{"compound": "Ba3B6O11(OH)2", "space_group": "Pc, No. 7", "method": "DFT-HSE06", "ε∞": 2.75, "real part of the refractive index": 1.66, "birefringence δ": 0.012, "below-gap reflectance": 0.061, "electronic polarizability [Å³ per formula unit]": 24.4}
{"compound": "Ca6ZrSe8", "space_group": "Fm-3m", "method": "DFT-HSE06", "ε∞": 5.21, "real part of the refractive index": 2.28, "birefringence δ": 0.000, "below-gap reflectance": 0.153, "electronic polarizability [Å³ per formula unit]": 56.1}
{"compound": "Fe3Al2Si3O12", "space_group": "Cc", "method": "DFT-HSE06", "ε∞": 3.31, "real part of the refractive index": 1.82, "birefringence δ": 0.000, "below-gap reflectance": 0.084, "electronic polarizability [Å³ per formula unit]": 19.9, "observed": "Fe3Al2Si3O12 (almandine, Ia-3d): refractive index 1.815 (natural mineral sample)"}
{"compound": "In6ReO12", "space_group": "R-3, No. 148", "method": "DFT-HSE06", "ε∞": 4.77, "real part of the refractive index": 2.18, "birefringence δ": 0.065, "below-gap reflectance": 0.138, "electronic polarizability [Å³ per formula unit]": 31.1}
{"compound": "aluminum phosphate", "space_group": "I-4, No. 82", "method": "DFT-HSE06", "ε∞": 2.06, "real part of the refractive index": 1.43, "birefringence δ": 0.003, "below-gap reflectance": 0.032, "electronic polarizability [Å³ per formula unit]": 5.75, "observed": "AlPO4 (P3221): electronic permittivity 2.32 (in the basal plane, optical value quoted from Weber's handbook); AlPO4 (berlinite, P3121): refractive index 1.524 (mean of ordinary and extraordinary indices, wavelength not clearly stated)"}
{"compound": "LiRuF6", "space_group": "R-3", "method": "DFT-HSE06", "ε∞": 2.47, "real part of the refractive index": 1.57, "birefringence δ": 0.003, "below-gap reflectance": 0.050, "electronic polarizability [Å³ per formula unit]": 7.74}
{"compound": "sodium hydrogen cyanamide", "space_group": "Pbcm, No. 57", "method": "DFT-r2SCAN", "ε∞": 2.48, "ionic dielectric constant ε_ion": 3.33, "real part of the refractive index": 1.57, "birefringence δ": 0.290, "below-gap reflectance": 0.050, "electronic polarizability [Å³ per formula unit]": 4.55}
{"compound": "KAgCO3", "space_group": "Ibca", "method": "DFT-r2SCAN", "ε∞": 3.27, "ionic dielectric constant ε_ion": 2.88, "real part of the refractive index": 1.81, "birefringence δ": 0.048, "below-gap reflectance": 0.083, "electronic polarizability [Å³ per formula unit]": 8.84}
{"compound": "K2NaAlP2", "space_group": "Ibam, No. 72", "method": "r²SCAN and r²SCAN+rVV10", "ε∞": 5.20, "ionic dielectric constant ε_ion": 4.44, "real part of the refractive index": 2.28, "birefringence δ": 0.245, "below-gap reflectance": 0.152, "electronic polarizability [Å³ per formula unit]": 20.7}
{"compound": "aluminum chloride", "space_group": "C2/m, No. 12", "method": "DFT-HSE06", "ε∞": 2.97, "real part of the refractive index": 1.72, "birefringence δ": 0.099, "below-gap reflectance": 0.071, "electronic polarizability [Å³ per formula unit]": 8.35, "observed": "refractive index 1.56 (at 589 nm)"}
{"compound": "silver hexacyanocobaltate", "space_group": "P-31m, No. 162", "method": "DFT-HSE06", "ε∞": 3.01, "real part of the refractive index": 1.73, "birefringence δ": 0.118, "below-gap reflectance": 0.072, "electronic polarizability [Å³ per formula unit]": 27.2}
{"compound": "Ba2CaB2S6", "space_group": "C2/m", "method": "DFT-r2SCAN", "ε∞": 4.52, "ionic dielectric constant ε_ion": 7.21, "real part of the refractive index": 2.13, "birefringence δ": 0.291, "below-gap reflectance": 0.130, "electronic polarizability [Å³ per formula unit]": 34.3}
{"compound": "BaIrO5", "space_group": "P-1, No. 2", "method": "DFT-HSE06", "ε∞": 6.58, "real part of the refractive index": 2.56, "birefringence δ": 0.472, "below-gap reflectance": 0.193, "electronic polarizability [Å³ per formula unit]": 15.0}
{"compound": "Mg2CoV2O8", "space_group": "Cmce, No. 64", "method": "r²SCAN+U and HSE06", "ε∞": 3.87, "ionic dielectric constant ε_ion": 5.39, "real part of the refractive index": 1.97, "birefringence δ": 0.098, "below-gap reflectance": 0.106, "electronic polarizability [Å³ per formula unit]": 16.7}
{"compound": "ilmenite-type manganese metastannate", "space_group": "R-3, No. 148", "method": "DFT-HSE06", "ε∞": 3.99, "real part of the refractive index": 2.00, "birefringence δ": 0.069, "below-gap reflectance": 0.111, "electronic polarizability [Å³ per formula unit]": 7.21}
{"compound": "Li2CrF6", "space_group": "P21/c, No. 14", "method": "DFT-HSE06", "ε∞": 2.42, "real part of the refractive index": 1.55, "birefringence δ": 0.023, "below-gap reflectance": 0.047, "electronic polarizability [Å³ per formula unit]": 7.03}
{"compound": "Mn3Ga2O8", "space_group": "C2/m", "method": "r²SCAN+U and HSE06", "ε∞": 4.64, "ionic dielectric constant ε_ion": 6.66, "real part of the refractive index": 2.15, "birefringence δ": 0.215, "below-gap reflectance": 0.134, "electronic polarizability [Å³ per formula unit]": 18.5}
{"compound": "Ba7Ti2Nb4O21", "space_group": "R-3m", "method": "DFT-r2SCAN", "ε∞": 4.74, "ionic dielectric constant ε_ion": 45.0, "real part of the refractive index": 2.18, "birefringence δ": 0.138, "below-gap reflectance": 0.137, "electronic polarizability [Å³ per formula unit]": 63.2}
{"compound": "Y3IrO7", "space_group": "P21/m, No. 11", "method": "r²SCAN and HSE06", "remark": "has imaginary modes", "ε∞": 5.06, "real part of the refractive index": 2.25, "birefringence δ": 0.110, "below-gap reflectance": 0.148, "electronic polarizability [Å³ per formula unit]": 19.2, "highest polar LO phonon frequency [cm^-1]": 763}
{"compound": "C5H9N2O8Tb", "space_group": "C2221, No. 20", "method": "DFT-HSE06", "ε∞": 2.41, "real part of the refractive index": 1.55, "birefringence δ": 0.069, "below-gap reflectance": 0.047, "electronic polarizability [Å³ per formula unit]": 19.6}
{"compound": "MnMo2S4", "space_group": "C2/m, No. 12", "method": "r²SCAN and HSE06", "ε∞": 12.5, "ionic dielectric constant ε_ion": 3.50, "real part of the refractive index": 3.54, "birefringence δ": 1.106, "below-gap reflectance": 0.313, "electronic polarizability [Å³ per formula unit]": 22.7}
{"compound": "SrLa2TiN4", "space_group": "Cmcm", "method": "DFT-r2SCAN", "remark": "has imaginary modes", "ε∞": 7.04, "real part of the refractive index": 2.65, "birefringence δ": 0.106, "below-gap reflectance": 0.205, "electronic polarizability [Å³ per formula unit]": 22.6, "highest polar LO phonon frequency [cm^-1]": 802}
{"compound": "cobalt sulfarsenide", "space_group": "P213, No. 198", "method": "DFT-HSE06", "ε∞": 14.8, "real part of the refractive index": 3.84, "birefringence δ": 0.000, "below-gap reflectance": 0.344, "electronic polarizability [Å³ per formula unit]": 8.43}
{"compound": "SrAg6O4", "space_group": "Pnna", "method": "DFT-HSE06", "ε∞": 5.75, "real part of the refractive index": 2.40, "birefringence δ": 0.005, "below-gap reflectance": 0.169, "electronic polarizability [Å³ per formula unit]": 26.5}
{"compound": "LaBiO4", "space_group": "P21/c, No. 14", "method": "DFT-HSE06", "ε∞": 4.88, "real part of the refractive index": 2.21, "birefringence δ": 0.075, "below-gap reflectance": 0.142, "electronic polarizability [Å³ per formula unit]": 12.1}
{"compound": "cesium ferrate", "space_group": "Pnma, No. 62", "method": "DFT-HSE06", "ε∞": 2.90, "real part of the refractive index": 1.70, "birefringence δ": 0.014, "below-gap reflectance": 0.068, "electronic polarizability [Å³ per formula unit]": 13.6}
{"compound": "europium aluminum borate", "space_group": "C2, No. 5", "method": "DFT-HSE06", "ε∞": 3.09, "real part of the refractive index": 1.76, "birefringence δ": 0.081, "below-gap reflectance": 0.076, "electronic polarizability [Å³ per formula unit]": 17.9}
{"compound": "CrSiS3", "space_group": "R-3, No. 148", "method": "DFT-HSE06", "ε∞": 6.86, "real part of the refractive index": 2.62, "birefringence δ": 0.637, "below-gap reflectance": 0.200, "electronic polarizability [Å³ per formula unit]": 14.9}
{"compound": "Na3NpO4(OH)2", "space_group": "Fdd2, No. 43", "method": "DFT-r2SCAN", "ε∞": 2.87, "ionic dielectric constant ε_ion": 6.50, "real part of the refractive index": 1.69, "birefringence δ": 0.051, "below-gap reflectance": 0.066, "electronic polarizability [Å³ per formula unit]": 13.9}
{"compound": "Na3GdBr6", "space_group": "P21/c", "method": "DFT-HSE06", "ε∞": 3.06, "real part of the refractive index": 1.75, "birefringence δ": 0.012, "below-gap reflectance": 0.074, "electronic polarizability [Å³ per formula unit]": 28.1}
{"compound": "K3HSe2O8", "space_group": "C2/c", "method": "DFT-HSE06", "ε∞": 2.38, "real part of the refractive index": 1.54, "birefringence δ": 0.030, "below-gap reflectance": 0.045, "electronic polarizability [Å³ per formula unit]": 16.2}
{"compound": "α-magnesium pyrovanadate", "space_group": "P21/c, No. 14", "method": "DFT-r2SCAN", "ε∞": 3.57, "ionic dielectric constant ε_ion": 4.70, "real part of the refractive index": 1.89, "birefringence δ": 0.114, "below-gap reflectance": 0.095, "electronic polarizability [Å³ per formula unit]": 14.2}